TlSe-type InSe₂Tl, on the r2SCAN+rVV10 structure by G0W0@r2SCAN, plus r2SCAN's shift by spin-orbit coupling → calculated band gap 1.33 eV [experiment: band gap 1.22 eV (single crystal, 300 K, indirect)]
BaIn₂O₄ (#14) by r2SCAN → average volume per atom 14.8 Å³/atom [experiment: volume 14.68 Å³/atom (diffraction)]
B₂BaCuO₅ (#5) by PBE0 → static dielectric constant ε0 8.1 [experiment: static permittivity 7.3 (ceramic, microwave frequency)]
B2 CoTi (#221) by RPBE → average volume per atom 13.7 Å³/atom
NaYbS2 (R-3m) by PBEsol (remark: in its own antiferromagnetic order) → net magnetic moment μ 0.00 μ_B/atom [experiment: saturation moment per atom 0.4 μB (in a saturating field, in the basal plane, high-field magnetization)]
EuK₂Se₅Si (#14) by r2SCAN → average volume per atom 28.7 Å³/atom [experiment: volume 28.44 Å³/atom (171 K, diffraction)]
FeSi-type OsSi (P213) by HSE06, corrected for spin-orbit coupling → calculated direct band gap 0.83 eV [experiment: band gap 0.34 eV (cubic FeSi type, 300 K)]
ZnBr2 (I41/acd) by r2SCAN → calculated direct band gap 3.95 eV
Al₂MgO₄ spinel by HSEsol → E_f -3.20 eV atom⁻¹ [experiment: formation enthalpy -3.4208 eV/atom (298 K)]
CeNaP₂Se₆ (#14) by optB86b-vdW → lattice parameter along the a axis 12.103 Å, unit-cell edge length b 7.683 Å, c lattice constant 11.663 Å, beta 111.72 degrees
Si₃U (#221) by LDA → spin moment at the U site 0.00 μB
scheelite GeHfO₄ by rVV10 → average volume per atom 10.8 Å³/atom [experiment: volume 10.34 Å³/atom (diffraction)]
ErPt₂ (#227) by r2SCAN → lattice parameter along the a axis 7.600 Å [experiment: a = 7.575 Å (diffraction)]
YAg (Pm-3m) by r2SCAN+D4 → average volume per atom 23.6 Å³/atom [experiment: volume 23.52 Å³/atom (diffraction)]
rock-salt NbC (Fm-3m) by PBE → G_iso 205 GPa, effective isotropic Young modulus Y 502 GPa, Poisson's ratio of a randomly oriented polycrystal 0.223, C11 662 GPa, C12 122 GPa, C13 122 GPa [experiment: shear modulus 167 GPa (average shear modulus), Young's modulus 580 GPa, Poisson's ratio 0.227, C11 620 GPa (rock salt, single crystal), C12 200 GPa (rock salt, single crystal)]
AuI (#138) by r2SCAN → average volume per atom 34.7 Å³/atom [experiment: volume 32.48 Å³/atom (diffraction)]
BaV2O6·H2O (P212121) by PBEsol → E_f -2.29 eV atom⁻¹
scheelite-type CaMoO₄ (#88) by r2SCAN+rVV10 (remark: the highest polar mode's) → TO phonon frequency at Γ 800 cm-1
CaF₂ (#225) by SCAN → lattice parameter along the a axis 5.415 Å [experiment: a = 5.46 Å (fluorite, 298 K)]
BrCsI₂Pb (#62) by PBE → E_f -1.14 eV atom⁻¹
spinel CoCr2O4 (Fd-3m) by B3LYP → lattice parameter along the a axis 8.401 Å [experiment: a = 8.34 Å (H1_1 (spinel type), diffraction)]
monoclinic LaO₄P by revPBE+D3 → E_f -3.00 eV atom⁻¹ [experiment: formation enthalpy -1994 kJ/mol (powder, 298 K, oxide melt solution calorimetry)]
alpha-Mg₂O₄Si by BLYP → G_iso 69.7 GPa, effective isotropic Young modulus Y 174 GPa, Poisson's ratio of a randomly oriented polycrystal 0.245, C11 178 GPa, C12 64.2 GPa, C13 54.3 GPa [experiment: shear modulus 81.6 GPa (forsterite), Young's modulus 198 GPa (296 K, from the bulk modulus and Poisson's ratio measured by Chung), Poisson's ratio 0.242 (forsterite)]
AsSb (#160) by RPBE → E_f 0.03 eV atom⁻¹